First-principles data

| compound | space group | system | observed | theory | remark | highest zone-center phonon [cm⁻¹] |
|---|---|---|---|---|---|---|
| AgInCl4 | C2/m | - | - | DFT (LDA) | without LO-TO splitting | 292 |
| Hg2ZnSTe2 | P3m1 | - | - | r²SCAN+D3(BJ) | without LO-TO splitting | 260 |
| Na6S2HCl | C2 | - | - | PET-OMat-S (machine-learned potential) | without LO-TO splitting | 844 |
| YScAlN3 | P3m1 | - | - | DFT (LDA) | without LO-TO splitting | 672 |
| ordered GeZr0.5Ti0.5O3 | I4mm | - | - | r²SCAN+rVV10 | without LO-TO splitting | 864 |
| tetragonal PbTiO3 | - | +1.6% biaxial strain in the (001) plane | unstrained PbTiO3 (tetragonal perovskite, P4mm): highest zone-centre phonon 626.8 cm⁻¹ (ceramic, 300 K, unpolarised Raman) | DFT-PBE | doubtful: it relaxed to a cell whose proportions differ from the given one's by over 8%; without LO-TO splitting | 748 |
| YCoGa5 | P4/mmm | at 1.5 GPa | - | DFT-PBE | without LO-TO splitting | 253 |
| In4AlN3P2 | R3m | - | - | PET-OMat-S (machine-learned potential) | without LO-TO splitting | 690 |
| Li2CdSiS4 | I-4 | - | - | DFT (r2SCAN) | without LO-TO splitting | 507 |
| KYBiTaO6 | P4mm | - | - | PET-OMat-S (machine-learned potential) | without LO-TO splitting | 756 |
| MoTe2 | - | ultrathin sheet, +3.6% biaxial strain in its plane | - | PET-OMat-S (machine-learned potential) | without LO-TO splitting | 279 |
| Be3In | P-6m2 | on the lattice of Be3Al | - | MACE-MPA-0 (machine-learned potential) | doubtful: it relaxed to a cell whose proportions differ from the given one's by over 8%; without LO-TO splitting | 694 |
| Ga2AlAs3 | P3m1 | - | - | PET-OMAD-S (machine-learned potential) | without LO-TO splitting | 356 |
| InSe | Pnnm | - | InSe (gamma (layered), R3m): highest zone-centre phonon 227 cm⁻¹ (Raman) | DFT-PBEsol | without LO-TO splitting | 223 |
| RuCoSi4 | P4/mmm | - | - | DFT-PBEsol | without LO-TO splitting | 386 |
| YAg | Pm-3m | - | - | optB88-vdW | without LO-TO splitting | 118 |
| GaSe | - | ultrathin sheet, +1.5% uniaxial strain along a shortest lattice vector, other dimensions held | - | DFT (LDA) | without LO-TO splitting | 313 |
| LuScPCl | R3m | - | - | SevenNet-0 (machine-learned potential) | without LO-TO splitting | 300 |
| cubic BaZrO3 | Pm-3m | - | highest zone-centre phonon 516 cm⁻¹ (cubic perovskite, single crystal, infrared reflectivity with Kramers-Kronig analysis) | DFT-PBE | without LO-TO splitting | 468 |
| ordered In0.5Ga0.5P | P3m1 | +2.4% biaxial strain in the (0001) plane | unstrained In0.5Ga0.5P (alloy, F-43m): highest zone-centre phonon 372 cm⁻¹ (infrared transmission) | DFT (r2SCAN) | without LO-TO splitting | 350 |
| MoWO5 | Amm2 | - | - | PET-OMat-S (machine-learned potential) | without LO-TO splitting | 838 |
| VPdTe2S2 | P2/m | - | - | PET-OMat-S (machine-learned potential) | without LO-TO splitting | 311 |
| Mg4GeSiO8 | F-43m | on the lattice of Mg4SnSiO8 | - | MACE-MPA-0 (machine-learned potential) | without LO-TO splitting | 703 |
| Ag2PbSnTe4 | I-4 | - | - | DFT-PBEsol | without LO-TO splitting | 162 |